Simulation summary

At the PBEsol level, LiInS2 (P3m1) shows an energy of formation of -0.9 eV per atom.
At the PBEsol level, WC-type NbN (P-6m2) (+2% biaxial strain in the (0001) plane, other dimensions held) shows a lowest optical phonon at the zone centre (negative if imaginary) of 492.7 cm⁻¹.
According to PBE, BiSb (R3m) has a volume of 34 Å³ per atom.
At the GLLB-SC level, NaGaTe2 (I-42d) shows a mean electron mass of 0.30 electron masses.
According to r2SCAN, K2Ni2Sn2O7 (P-31m) has a largest spin moment on one atom of 1.690 μB.
At the PBE level, Hf3TiAl2C2 (P-3m1) shows a density of states within about 0.4 eV of the Fermi level of 0.351 states/eV per atom.
At the GW (G0W0@LDA) level, Si shows a computed band gap of 1.2 eV. In experiments on it, the band gap is 1.12 eV (adamantine, 300 K).
At the PBEsol level, Mg2CdZnO4 (P4/mmm) (at 3 GPa) shows a computed smallest direct gap of 2.339 eV.
According to SCAN, PbNdV2O5 (P4/mmm) has a net moment of 0.7 μB per atom.
According to optB88-vdW, ZrWSe4 (P2/m) has a volume of 23 Å³ per atom.
According to PBE, Li5GeP3 (C2/c) has a density of states within about 0.4 eV of the Fermi level of 0.199 states/eV per atom.
According to MS2, Ca3Pb (Pm-3m) (-1% biaxial strain in the (110) plane) (remark: doubtful: the average over energy may be far from the value at the Fermi level itself, and can even change the other way) has a density of states within about 0.2 eV of the Fermi level of 0.300 states/eV per atom and a mean Fermi velocity of 1.610 10⁵ m/s.
According to WC, Li8PbO6 (R-3) (-0.8% uniaxial strain along [0001]) (remark: doubtful) has a hole mass (harmonic mean over directions) of 1.588 m_e.
According to PBE+D3, CaGa4O7 (C2/c) (+2% biaxial strain in the (001) plane, other dimensions held) has a mean electron mass of 0.35 electron masses.
According to PET-OMat-S (machine-learned potential), GdV2Ge2 (I4/mmm) (remark: without LO-TO splitting) has a top optical phonon of 289 cm⁻¹.
At the PBE+D3(BJ) level, HfSe2 (Pa-3) shows a shear modulus (Hill average) of 32.43 GPa, a Young's modulus (Hill average) of 87.09 GPa, an energy relative to the octahedral (1T) structure of 291.4 meV/atom, a Poisson's ratio (Hill average) of 0.343, a longitudinal speed of sound in a polycrystal of 4.114 km/s and a transverse speed of sound in a polycrystal of 2.013 km/s.
At the PBEsol level, rutile GeO2 (P42/mnm) (+1% biaxial strain in the (001) plane, other dimensions held) shows a mean distance to the nearest neighbour of 1.890 Å, a shortest distance from Ge to its first shell of neighbours of 1.890 Å and a longest distance from Ge to its first shell of neighbours of 1.941 Å.
According to r2SCAN, TaWS4 (Cm) (+2.4% uniaxial strain along [100]) (remark: doubtful: the average over energy may be far from the value at the Fermi level itself, and can even change the other way) has a density of states within about 0.4 eV of the Fermi level of 0.281 states/eV per atom.
At the PET-OMat-S (machine-learned potential) level, hcp Rh (P63/mmc) (+2.4% uniaxial strain along [11-20]) shows a lowest optical phonon at the zone centre (negative if imaginary) of 139.2 cm⁻¹.
According to PBE, TaVO4 (Cmmm) (+1.6% biaxial strain in the (001) plane) has a volume of 12 Å³ per atom.
At the PBE level, Co2PtPd (Cmmm) shows a lattice constant a of 5.365 Å, a lattice constant b of 7.448 Å, a lattice constant c of 2.680 Å, a density of 13.01 g/cm³, a mean distance to the nearest neighbour of 2.657 Å and a shortest distance from Pt to its first shell of neighbours of 2.657 Å.
According to PBE, Pd has a density of states within about 0.2 eV of the Fermi level of 2.109 states/eV per atom, a mean Fermi velocity of 2.957 10⁵ m/s, a shear modulus (Hill average) of 41.86 GPa, a Young's modulus (Hill average) of 116.2 GPa, an elastic constant C11 of 200.3 GPa and an elastic constant C12 of 159.5 GPa. When it is measured, the shear modulus is 43 GPa (polycrystal, coarse-grained, fully dense), the Young's modulus is 117 GPa (cold worked), the C11 is 227.1 GPa (single crystal, 300 K) and the C12 is 176.04 GPa (single crystal, 300 K).
At the HSE06@PBE level, BaPbSn2O6 (Pmm2) (+2% biaxial strain in the (100) plane) shows a computed band gap of 1.9 eV.
At the r2SCAN level, Al4P2AsSb (Pmm2) (-3% biaxial strain in the (010) plane) shows a mean electron mass of 0.30 electron masses.